Computed values

Compound, Symmetry, Case, Functional, Remark, Result, experiment
rhombohedral LaGaO3, R-3c, -, DFT-PBE, -, V/N 12.3 Å³ per atom, volume 11.91 Å³/atom (diffraction)
In4SSe2Te3, -, sheet, HSE06@PBE, -, calculated energy band gap 0.89 eV, -
rhombohedral ordered In0.5GaAl0.5S3, R3, -, MACE-MPA-0 (machine-learned potential), -, V/N 19.4 Å³ per atom, -
CdAlInTe4, I-4, at 2 GPa, HSE06@PBE, -, calculated energy band gap 1.66 eV, -
Al3P2Sb, P3m1, -, MACE-MPA-0 (machine-learned potential), -, "single-crystal elastic constant C44 31.53 GPa; Poisson's ratio from the Hill-averaged bulk and shear moduli 0.309; hardness (Vickers, empirical estimate) 5.172 GPa; aggregate compressional wave velocity VP 6.268 km/s; polycrystalline shear wave velocity 3.296 km/s; elastic-constant Debye temperature TD 384.6 K", -
hexagonal ScBe5, P6/mmm, -, TPSS, -, mean density of states in a window of roughly ±0.2 eV centred on EF 0.276 states/eV per atom, -
MnPbSTe, R3m, -, DFT-PBE, not the ground state, calculated energy band gap 0.55 eV, -
hcp ruthenium, P63/mmc, -2.4% isotropic strain within the (10-10) plane, DFT-PBE, -, mean density of states in a window of roughly ±0.2 eV centred on EF 0.781 states/eV per atom; ⟨vF⟩ 6.875 10⁵ m/s; E_strained − E_unstrained 34.99 meV/atom; mean in-plane stress σ∥ (positive = tensile) -17.75 GPa, -
tetragonal ordered PbZr0.5Ti0.5O3, P4mm, "+1.5% uniaxial deformation along [100], cell otherwise fixed", DFT-PBEsol, -, average nearest-neighbor distance 2.065 angstrom; minimum distance from Zr to its nearest neighbors 1.955 angstrom; distance from Zr to its farthest first-shell neighbor 2.072 angstrom, -
Si2GeSn, Pm, +4.5% biaxial strain in the (010) plane, DFT-PBE, -, lowest zone-centre optic mode frequency (negative when imaginary) 51.80 cm⁻¹, -
tetragonal NiBa3P2O, P4/mmm, -, DFT (LDA), -, calculated energy band gap 0.00 eV, -
orthorhombic Fe2NbZr, Amm2, -, DFT (LDA), -, mean density of states in a window of roughly ±0.2 eV centred on EF 1.185 states/eV per atom; ⟨vF⟩ 2.282 10⁵ m/s, -